1. Cs2O3Te (P321, No. 150): DFT-r2SCAN static dielectric constant 8
2. Au5Ti (Cmmm, No. 65), under 5 GPa: BLYP density of states within about 0.2 eV of the Fermi level 0.726 states/eV per atom, spin polarisation near the Fermi level 28.00 %, largest spin moment on one atom 0.555 μB
3. CrSiTe3 (R-3, No. 148): HSE06+D3(BJ) computed band gap 0.9 eV; vs experiment: band gap = 0.4 eV (layered rhombohedral R-3, single crystal, 300 K, UV-visible absorption)
4. Ca2H2Se (P-3m1, No. 164): PBEsol on HSE06 bands+SOC electron mobility at 300 K (mean over directions) 63.67 cm²/(V s), electron mobility at 300 K (in the basal plane) 58.13 cm²/(V s), electron mobility at 300 K (along c) 74.76 cm²/(V s), hole mobility at 300 K (mean over directions) 99.53 cm²/(V s), hole mobility at 300 K (in the basal plane) 96.91 cm²/(V s), hole mobility at 300 K (along c) 104.8 cm²/(V s)
5. Y3C2 (C2/m): DFT-r2SCAN volume 21 Å³ per atom
6. tetragonal S2Si (I-42d, No. 122), +0.5% axial strain in the [100] direction: DFT-PBEsol computed smallest direct gap 3.026 eV
7. Sr2PtH4 (I4/mmm), -2% biaxial strain in the (001) plane: DFT-PBEsol lowest optical phonon at the zone centre (negative if imaginary) 91.15 cm⁻¹
8. Al3As2P (Imm2, No. 44), biaxially strained by +3% in the (001) plane: TASK computed band gap 2.1 eV
9. Al2LaPt3 (P6/mmm, No. 191): WC density of states within about 0.4 eV of the Fermi level 0.437 states/eV per atom
10. Cl4LiY (C2/m, No. 12): rVV10 shear modulus (Hill average) 9.40 GPa, Young's modulus (Hill average) 24.17 GPa, Poisson's ratio (Hill average) 0.285
11. Cd3SSe2TeZn (Cm, No. 8), +2% axial strain in the [010] direction: DFT-PBEsol lowest optical phonon at the zone centre (negative if imaginary) 32.38 cm⁻¹
12. BeZn3S2Se2 (Cmm2): TASK hole mass (harmonic mean over directions) 0.480 m_e